First-principles data

formula & space group & system & functional & computed band gap [eV] & experiment \\
\hline
Cs2CaYBr6 & R3m & - & HSE06 & 1.1 & - \\
CdCrO4 & Cmcm, No. 63 & - & r²SCAN & 2.5 & - \\
FeF4 & I4/m, No. 87 & - & r2SCAN+U & 1.2 & - \\
PbMg2F6 & Fm-3m, No. 225 & - & HSE06 & 6.8 & - \\
RbGeCl3 & P2_1/m, No. 11 & - & r2SCAN+rVV10 & 4.0 & optical gap 3.9 eV (powder, UV-visible absorption edge) \\
TlNbO3 & Ima2, No. 46 & - & r²SCAN & 1.2 & - \\
LuNbOs2 & P4/mmm & - & r²SCAN & 0.0 & - \\
LiBeTaO4 & I-4, No. 82 & - & PBE & 5.1 & - \\
CsTlSe2 & I4/mcm, No. 140 & - & HSE06 & 1.9 & - \\
Na2MgSc2S5 & R3m, No. 160 & - & HSE06 & 2.3 & - \\
Cs3CoCl5 & I4/mcm, No. 140 & - & r2SCAN+U & 3.6 & - \\
LiSrAgTe2 & P3m1, No. 156 & start: r²SCAN & GW (G₀W₀@r2SCAN) & 2.6 & - \\
SrLa4Sb4Se & I4/mmm, No. 139 & - & r²SCAN & 0.0 & - \\
BiMg2AlO6 & R3, No. 146 & - & r²SCAN & 1.8 & - \\
norbergite (Mg3SiO4F2) & - & - & HSE06 & 7.2 & - \\
Au5S2Br & Cmme, No. 67 & - & HSE06 & 2.4 & - \\
IrZnAl & Fdd2, No. 43 & - & r²SCAN & 0.0 & - \\
LiBiW2O8 & I-4 & - & HSE06 & 4.2 & - \\
CsAu3Se2 & P-3m1, No. 164 & - & PBE & 2.2 & - \\
Hf4ReOs3 & I4/mmm, No. 139 & - & r²SCAN & 0.0 & - \\
Cs2Cd3SnAs4 & Ibam, No. 72 & - & HSE06 & 1.0 & - \\
RbPO3 & Cmc21 & - & HSE06 & 6.6 & - \\
RaCuO2I & Cmcm & - & HSE06 & 1.6 & - \\
NaLaS2 & R3m & - & DD-r2SCANH with spin-orbit coupling & 4.0 & - \\